- TaVN (tantalum vanadium nitride) (space group P4/nmm), (001)-oriented surface, slab: large: the study of adsorption in BEEF-vdW (on RPBE's structures) Bayesian error estimate σ for the adsorption energy of oxygen (BEEF-vdW) 0.34 eV
- Sm₂Te₃ (samarium(III) telluride) (space group Immm): the study of doping limits (r2SCAN+rVV10, against HSE06's band edges) lowest Fermi level attainable by p-type doping, referenced to the VBM 0.62 eV, n-type doping limit below the conduction band minimum -0.66 eV, larger of the n-type and p-type doping limits 0.62 eV
- rhombohedral antimony tritelluride: r2SCAN+U+rVV10 incompressibility 31 GPa; vs measured: bulk modulus = 30.2 GPa (powder, high-pressure X-ray diffraction)
- Pd-Ga compound Pd₅Ga₂ (space group Pnma): DFT (r2SCAN) incompressibility 169 GPa
- BaNiO₂ (barium nickel oxide) (space group Cmcm), Alᵢ: r2SCAN+U (remark: with one Ni atom pushed out of its site, with the framework broken) binding energy of a single interstitial Al atom 1.59 eV
- PdGeS (space group Pca2₁): r2SCAN+rVV10 average volume per atom 17.1 Å³/atom
- Sr₂B₂O₅ (strontium pyroborate) (space group P2₁/c): DFT (r2SCAN) density 3.74 g/cc, formation energy ΔEcp relative to the most competing phases 3 meV/atom, crystal binding energy relative to isolated atoms 6.38 eV atom⁻¹
- Zr-Ta-Ga compound Zr₃Ta₂Ga₃ (space group P6₃/mcm): DFT (r2SCAN) density 9.35 g/cc, formation energy ΔEcp relative to the most competing phases 3 meV/atom, crystal binding energy relative to isolated atoms 5.73 eV atom⁻¹, electronic density of states at the Fermi level N(EF) 0.37 per eV per atom
- Co16MnGe7O32 (space group P1): hybrid DFT (HSE06) density 5.80 g/cc
- Sc-Sn compound Sc₅Sn (space group Cmcm), (310)-oriented surface: DFT (r2SCAN) workfunction 3.64 eV
- AlB₂ (aluminum diboride) (space group P6/mmm): DFT (r2SCAN) formation energy from the elements -0.04 eV atom⁻¹; vs measured: formation enthalpy = -16 kcal/mol, or -0.231 eV/atom (298 K)
- TiMnB₃ (titanium manganese boride) (space group Cmcm): DFT (r2SCAN) maximum local magnetic moment 2.36 μB, magnetization 0.00 T, abs((N_↑ − N_↓)/(N_↑ + N_↓)) at EF 0.00 %, energy by which FM order is favored over the best competing order -6 meV per magnetic atom
- YNiSb (yttrium nickel antimonide) (space group F-43m): hybrid DFT (HSE06) theoretical direct band gap 1.50 eV, theoretical band gap with SOC 0.38 eV
- hexagonal perovskite Ba₅Ta₄O₁₅: r2SCAN+rVV10 magnetic moment per atom 0.00 μ_B/atom
- Heusler Co₂NbAl: DFT (r2SCAN) density 7.55 g/cc, formation energy ΔEcp relative to the most competing phases -123 meV/atom, crystal binding energy relative to isolated atoms 5.33 eV atom⁻¹, electronic density of states at the Fermi level N(EF) 0.20 per eV per atom
- Nb-Rh-In compound NbRh₄In₃ (space group I4/mmm), (114)-oriented surface: DFT (r2SCAN) DFT-r2SCAN adsorption energy of atomic oxygen -0.79 eV, E_ads of CO (r2SCAN) -1.72 eV, r²SCAN adsorption energy difference ΔE_O − ΔE_CO 0.925 eV
- Nb3Ru4Zn (space group P4/mmm), (102) surface: DFT (r2SCAN) surface energy per unit area 2.60 J/m2
- BaTa₄O₆ (barium tantalum oxide) (space group P4/mmm): hybrid DFT (HSE06) density 11.15 g/cc, formation energy ΔEcp relative to the most competing phases 33 meV/atom
- CuAlSiO4 (space group I-4): DFT (r2SCAN) formation energy from the elements -2.47 eV atom⁻¹
- ordered Mg₀.₅Zn₀.₅SnO₃ (space group R3): DFT (r2SCAN) formation energy from the elements -2.03 eV atom⁻¹
- Cu2PS4 (space group I-4): DFT (r2SCAN) maximum local magnetic moment 0.19 μB, magnetization 0.07 T, abs((N_↑ − N_↓)/(N_↑ + N_↓)) at EF 53 %, energy by which FM order is favored over the best competing order 7 meV per magnetic atom
- L21 Rh₂MnAl: DFT (r2SCAN) average volume per atom 13.6 Å³/atom
- SrBiFeTiO₆ (space group R3): r2SCAN+U magnetic moment per atom 0.00 μ_B/atom
- CrGeTe₃ (CGT) (space group R-3): r2SCAN+rVV10 average volume per atom 28.3 Å³/atom; vs measured: volume = 27.36 Å³/atom (270 K, diffraction)